First-principles data

DFT (r2SCAN) gives cubic Cd₄SO₃ (P-43m) a density of 5.977 g/cm³, a mean distance to the nearest neighbour of 2.260 Å, a lattice constant a of 5.280 Å, a mean distance from S to its 4 nearest neighbours of 2.479 Å and a mean distance from O to its 4 nearest neighbours of 2.229 Å. hybrid DFT (HSE06) gives Ba2MgSe3 (Immm) a density of 4.780 g/cm³, a mean distance to the nearest neighbour of 2.990 Å, a lattice constant a of 4.337 Å, a lattice constant b of 6.461 Å, a lattice constant c of 13.29 Å and a mean distance from the Ba site to its 6 nearest neighbours of 3.241 Å. DFT-PBEsol gives rhombohedral Sc₂CS (R-3m) a density of 3.770 g/cm³, a mean distance to the nearest neighbour of 2.390 Å, a lattice constant a of 3.414 Å, a lattice constant c of 17.54 Å and a mean distance from the C site to its 6 nearest neighbours of 2.318 Å. Experiment gives RhY (Pm-3m) a = 3.407 Å (experimental lattice constant quoted from Seipler et al.). DFT-PBEsol gives B2 RhY (Pm-3m) a density of 8.238 g/cm³, a mean distance to the nearest neighbour of 2.928 Å, a lattice constant a of 3.381 Å and a mean distance from the Y site to its 8 nearest neighbours of 2.928 Å.